Calculated properties

cubic Cs2AgYCl6 (Fm-3m, No. 225) by r2SCAN meta-GGA → crystallographic density D_x 3.652 g/cm³, mean distance to the closest neighbouring atom 2.869 Å, unit-cell parameter a 10.71 Å, mean distance between the yttrium site and the 6 closest atoms 2.627 Å; vs measured: a = 10.698 Å (cubic elpasolite (K2NaAlF6 type))
rhombohedral RbO3I (R3m, No. 160) by DFT (PBEsol) → crystallographic density D_x 4.842 g/cm³, mean distance to the closest neighbouring atom 2.077 Å, unit-cell parameter a 6.300 Å, lattice parameter c 7.794 Å, mean distance between the iodine site and the 3 closest atoms 1.835 Å; vs measured: density = 4.56 g/cm³, a = 4.52 Å (perovskite, pseudocubic one-formula cell)
tetragonal TaGa3 (I4/mmm, No. 139) by DFT (PBEsol) → crystallographic density D_x 10.52 g/cm³, mean distance to the closest neighbouring atom 2.670 Å, unit-cell parameter a 3.776 Å, lattice parameter c 8.633 Å, mean distance between the gallium site and the 12 closest atoms 2.802 Å; vs measured: a = 3.79, c = 8.94 Å (diffraction)
cubic Li4Cl3F (Pm-3m, No. 221) by DFT (PBEsol) → crystallographic density D_x 2.186 g/cm³, mean distance to the closest neighbouring atom 2.441 Å, unit-cell parameter a 4.882 Å, average distance from F to its 6 nearest neighbors 2.441 Å, average distance from Cl to its 6 nearest neighbors 2.441 Å
tetragonal ordered Zn0.5Cd0.5S (P-4m2, No. 115) by DFT (PBEsol) → crystallographic density D_x 4.606 g/cm³, mean distance to the closest neighbouring atom 2.380 Å, average distance from Zn to its 4 nearest neighbors 2.337 Å, average distance from Cd to its 4 nearest neighbors 2.508 Å
TaC (P-62m) by r2SCAN meta-GGA → crystallographic density D_x 13.22 g/cm³, mean distance to the closest neighbouring atom 2.162 Å, unit-cell parameter a 5.291 Å, lattice parameter c 2.998 Å, mean distance between the carbon site and the 5 closest atoms 2.187 Å; vs measured: TaC (NaCl type, Fm-3m): density = 14.65 g/cm³ (X-ray)
trigonal Y3AgIr2 (P-3m1, No. 164) by DFT (PBEsol) → crystallographic density D_x 10.35 g/cm³, mean distance to the closest neighbouring atom 2.954 Å, unit-cell parameter a 4.849 Å, lattice parameter c 5.981 Å, average distance from Ir to its 8 nearest neighbors 2.969 Å, average distance from Ag to its 8 nearest neighbors 2.995 Å
A15 Nb3Ga by r2SCAN meta-GGA → crystallographic density D_x 8.422 g/cm³, mean distance to the closest neighbouring atom 2.656 Å, unit-cell parameter a 5.160 Å, mean distance between the gallium site and the 12 closest atoms 2.885 Å; vs measured: a = 5.171 Å (A15)
chalcopyrite CuAlSe2 by DFT (PBEsol) → crystallographic density D_x 4.834 g/cm³, mean distance to the closest neighbouring atom 2.398 Å, unit-cell parameter a 5.562 Å, lattice parameter c 11.04 Å, average distance from Al to its 4 nearest neighbors 2.410 Å; vs measured: density = 4.7 g/cm³ (chalcopyrite), a = 5.617, c = 10.92 Å (chalcopyrite, 298 K)
cubic ordered Zn0.25Cd0.75S (P-43m, No. 215) by DFT (PBEsol) → crystallographic density D_x 4.731 g/cm³, mean distance to the closest neighbouring atom 2.408 Å, unit-cell parameter a 5.712 Å, average distance from Zn to its 4 nearest neighbors 2.341 Å, average distance from Cd to its 4 nearest neighbors 2.520 Å
cubic Co2P (Fm-3m, No. 225) by DFT (PBEsol) → crystallographic density D_x 7.500 g/cm³, mean distance to the closest neighbouring atom 2.204 Å, unit-cell parameter a 5.089 Å, mean distance between the cobalt site and the 4 closest atoms 2.204 Å; vs measured: Co2P (Pnma): density = 7.546 g/cm³ (x-ray)
LaRh2Si2 (I4/mmm) by DFT (PBEsol) → crystallographic density D_x 7.771 g/cm³, mean distance to the closest neighbouring atom 2.554 Å, unit-cell parameter a 4.090 Å, lattice parameter c 10.24 Å, mean distance between the rhodium site and the 4 closest atoms 2.399 Å